LAK predicts that strontium hafnium zirconium oxide (Sr$_2$HfZrO$_6$) (P4/mmm, No. 123) (remark: doubtful: it includes the strain energy of another functional's geometry) has a formation energy of -3.67 eV/atom. DFT (PBEsol) gives intermetallic CuZr (Cm, No. 8) (-0.5% equibiaxial strain in (001)) a cell volume per atom of 16.8 A^3/atom. DFT (r2SCAN) gives Sn5Se4Te (C2/m) (at 0.5 GPa) a cell volume per atom of 28.0 A^3/atom. hybrid DFT (HSE06) gives PbGeSi$_2$N$_4$O$_2$ (P1, No. 1) a theoretical lowest direct bandgap of 2.989 eV. hybrid DFT (HSE06) predicts that barium lead titanium oxide (BaPbTi$_2$O$_6$) (Pmm2, No. 25) has a theoretical lowest direct bandgap of 3.458 eV. DFT (PBEsol) gives CuMn$_2$SbSe$_4$ (Cm, No. 8) a magnetic moment per atom of 0.00 Bohr magnetons per atom. PET-OMAD-S+D3(BJ) (machine-learned potential) gives B$_2$Al$_2$P$_3$As (Amm2, No. 38) a θ$_D$^el of 557.0 K. MS2 gives indium aluminum phosphide (InAlP$_2$) (P$\bar{4}$m2, No. 115) (ε = +1% along [110], all other strain components zero) an energy difference ΔE with respect to the unstrained lattice of 0.787 meV per atom and a uniaxial stress (tension positive) of 1.152 GPa. DFT (PBEsol) gives a sheet of In8Te2Se5S (+3% uniaxial strain in its plane, at right angles to a shortest lattice vector) a harmonic mean of the directional hole effective masses of 0.265 m_e, an energy difference ΔE with respect to the unstrained lattice of 4.549 meV per atom and a 2D uniaxial stress σ (positive in tension) of 1.387 N/m. DFT (r2SCAN) predicts that tungsten titanium oxide (WTi$_3$O$_8$) (C2/m, No. 12) (under biaxial strain of +2% in the (001) plane, other dimensions fixed) has a largest single-site spin moment (m$_{max}$) of 0.958 Bohr magnetons, an energy difference ΔE with respect to the unstrained lattice of 13.15 meV per atom and an average in-plane stress (σ$_{xx}$ + σ$_{yy}$)/2 (tensile > 0) of 10.00 GPa. DFT (PBE) gives NaWOH$_3$ (P$\bar{1}$, No. 2) a density of 5.698 g/cm^3, a mean nearest-neighbour distance of 1.907 Å, a lattice parameter a of 4.778 Å, a b lattice parameter of 5.009 Å, a unit-cell parameter c of 5.720 Å and a mean distance d$_{avg}$ of the 6 nearest atoms from the W site of 1.863 Å. PET-OMAD-S (machine-learned potential) predicts that titanium cobalt silicide (TiCoSi) (Pnma, No. 62) (+3.6% [100]/[010] shear strain) has an energy difference ΔE with respect to the unstrained lattice of 6.567 meV per atom and a shearing stress (τ) of 4.614 GPa. DFT (PBE) gives an ultrathin sheet of tantalum molybdenum sulfide (Ta$_4$MoS$_{10}$) (+3.2% equibiaxial in-plane strain) a density of states within about 0.2 eV of the Fermi energy of 0.541 states/eV per atom, an energy difference ΔE with respect to the unstrained lattice of 29.59 meV per atom and an avg. in-plane σ$_{2D}$ (tension > 0) of 4.404 N/m. DFT (PBE) predicts that ScN (P63mc) (on the lattice of InN) (remark: without LO-TO splitting) has a highest phonon wavenumber at q = 0 (without LO–TO splitting) of 497 1/cm. Measurements on ScN (Fm-3m) find a highest zone-centre phonon of 340.7 cm⁻¹ (film, spectroscopic ellipsometry). DFT (r2SCAN) gives rocksalt cobalt monohydride a θ$_D$^el of 704.8 K. DFT (PBEsol) predicts that yttrium scandium aluminum nitride (YScAlN$_3$) (Imm2, No. 44) has a first-shell Sc bond distance (max.) of 2.322 Å. MACE-MPA-0 (machine-learned potential) gives YScSi$_2$O$_7$ (C2, No. 5) a cell volume per atom of 12.5 A^3/atom. DFT (PBE) gives niobium zirconium nitride (NbZrN$_2$) (P$\bar{6}$m2, No. 187) a density of states within about 0.2 eV of the Fermi energy of 0.424 states/eV per atom and an average Fermi velocity of 3.465 10⁵ m/s. PBE+D3(BJ) gives cadmium mercury sulfide (CdHgS$_2$) (P$\bar{4}$m2, No. 115) (remark: without LO-TO splitting) a highest phonon wavenumber at q = 0 (without LO–TO splitting) of 277 1/cm. PET-OMat-S (machine-learned potential) predicts that SnZn4S5 (R3m) has a formation energy of -0.71 eV/atom. PET-OMat-S (machine-learned potential) gives half-Heusler HfNiSi a v$_L$ (polycrystal) of 5.574 km/s, a transverse acoustic velocity v$_T$ in polycrystalline form of 3.204 km/s and a θ$_D$^el of 420.4 K. r2SCAN+D4 gives indium gallium copper oxide (InGaCuO$_4$) (R3m, No. 160) a density of states within about 0.2 eV of the Fermi energy of 0.166 states/eV per atom, a spin polarization ratio near the Fermi energy of -95.13 % and a largest single-site spin moment (m$_{max}$) of 0.673 Bohr magnetons. SevenNet-0+D3(BJ) (machine-learned potential) predicts that Ba$_2$AlNbO$_6$ (barium aluminum niobate) (Fm$\bar{3}$m, No. 225) has a G$_H$ of 86.62 GPa, a Hill-averaged Young's modulus of 219.6 GPa, a ν$_{VRH}$ of 0.268, a v$_L$ (polycrystal) of 6.578 km/s, a transverse acoustic velocity v$_T$ in polycrystalline form of 3.705 km/s and a θ$_D$^el of 523.1 K. DFT (PBE) gives Cu$_2$NCl (C2, No. 5) (remark: without LO-TO splitting) a highest phonon wavenumber at q = 0 (without LO–TO splitting) of 533 1/cm. DFT (r2SCAN) gives intermetallic Ru$_2$PtAg (P3m1, No. 156) (at p = 8 GPa) a density of states within about 0.4 eV of the Fermi energy of 0.639 states/eV per atom. DFT-LDA predicts that Zn5S2SeTe2 (C222) (remark: doubtful: it includes the strain energy of another functional's geometry) has a formation energy of -0.58 eV/atom. DFT (PBEsol) gives La2O2Se (P-3m1) (-3% biaxial strain in the (0001) plane) (remark: without LO-TO splitting) a highest phonon wavenumber at q = 0 (without LO–TO splitting) of 404 1/cm. SevenNet-l3i5 (machine-learned potential) predicts that indium gallium oxide (InGa$_3$O$_6$) (Cm, No. 8) has a cell volume per atom of 11.8 A^3/atom. DFT (PBEsol) predicts that intermetallic CoPtCu (P3m1, No. 156) (+1.5% equibiaxial strain in (0001)) has a magnetic moment per atom of 0.66 Bohr magnetons per atom. DFT (PBEsol) gives Pb$_2$Ge$_3$Si$_3$ (Cm, No. 8) (at the lattice parameters of Sn$_2$Ge$_3$Si$_3$) a mean nearest-neighbour distance of 2.431 Å and a mean distance d$_{avg}$ of the 4 nearest atoms from the Pb site of 2.688 Å. HSE06@PBE gives a sheet of GaP a VBM depth below vacuum of 5.81 eV. DFT (r2SCAN) predicts that beta-Ag2Te (P21/c) (-0.8% biaxial strain in the (010) plane) has a cell volume per atom of 22.9 A^3/atom. In experiments on unstrained Ag2Te (P21/c), the volume is 22.61 Å³/atom (diffraction).